First-principles data

Task: estimate the PBE result for rubidium fluoride (RbF) [Fm-3m].
Answer: mean clamped-ion dielectric constant 2.185, polarization-averaged long-wavelength refractive index 1.478 and double refraction (n_e − n_o) 0.000
Experimentally, it has an electronic permittivity of 1.93 (square of refractive index) and a refractive index of 1.396 (at 589 nm, 298 K).

Task: estimate the r2SCAN+D3(BJ)-ATM result for 6H-zinc(II) sulfide (-4.5% uniaxial strain along [0001]).
Answer: mean clamped-ion dielectric constant 5.446
Experimentally, unstrained ZnS (zinc blende, F-43m) has an electronic permittivity of 5.1.

Task: estimate the PBEsol result for gallium indium oxide (GaInO3) [R3c] (on the lattice of ScInO3) (remark: doubtful).
Answer: mean clamped-ion dielectric constant 5.423

Q: What does PBE give for Al3BAs4 [P-43m] (remark: doubtful)?
A: The mean clamped-ion dielectric constant is 10.96.

Q: What does r2SCAN give for Ge3Si3N8 [P-6]?
A: The mean clamped-ion dielectric constant is 4.449, the polarization-averaged long-wavelength refractive index is 2.109 and the double refraction (n_e − n_o) is 0.021.

Q: What does PBEsol give for hexagonal cadmium(II) telluride (remark: doubtful)?
A: The mean clamped-ion dielectric constant is 8.945 and the polarization-averaged long-wavelength refractive index is 2.991.
In experiments on CdTe (F-43m), the refractive index is 2.7 (at 3000 nm). In experiments on CdTe (zincblende, F-43m), the electronic permittivity is 7.18.

Q: What does PBE give for cadmium zinc selenide (CdZnSe2) [P-4m2] (on the lattice of CdZnS2) (remark: doubtful)?
A: The mean clamped-ion dielectric constant is 7.314 and the polarization-averaged long-wavelength refractive index is 2.704.

Task: estimate the PBE result for zinc telluride (ZnTe) [F-43m] (+3% uniaxial strain along [110]) (remark: doubtful).
Answer: mean clamped-ion dielectric constant 9.252
In the lab, unstrained ZnTe (F-43m) shows an electronic permittivity of 7.28 (300 K).

Task: estimate the PBE+D4 result for carbon (C) [Fd-3m] (+3.6% shear strain between [110] and [001]).
Answer: mean clamped-ion dielectric constant 5.853 and polarization-averaged long-wavelength refractive index 2.419
Experimentally, unstrained C (diamond, Fd-3m) has an electronic permittivity of 5.7 (from n squared) and a refractive index of 2.42 (at 514.5 nm).

Q: What does PBE+D2 give for CaF2 [Fm-3m] (+1% uniaxial strain along [001])?
A: The mean clamped-ion dielectric constant is 2.281.
As measured, unstrained CaF2 (fluorite, Fm-3m) has an electronic permittivity of 2.06 (at optical frequencies).

Q: What does PBEsol give for α-cristobalite silicon dioxide (+2% biaxial strain in the (100) plane, other dimensions held)?
A: The mean clamped-ion dielectric constant is 2.205.
In the lab, unstrained SiO2 (P41212) shows an electronic permittivity of 2.2 (along c).

Task: estimate the r2SCAN result for c-boron nitride.
Answer: mean clamped-ion dielectric constant 4.454, polarization-averaged long-wavelength refractive index 2.111 and double refraction (n_e − n_o) 0.000
In the lab, BN (F-43m) shows an electronic permittivity of 4.5 (cubic, 300 K) and a refractive index of 2.117 (cubic (zincblende), at 589 nm, 300 K). In the lab, BN (hexagonal layered (hBN), P63/mmc) shows a size of the birefringence of 0.9 (single crystal, at 250 nm, optically negative, imaging spectroscopic ellipsometry).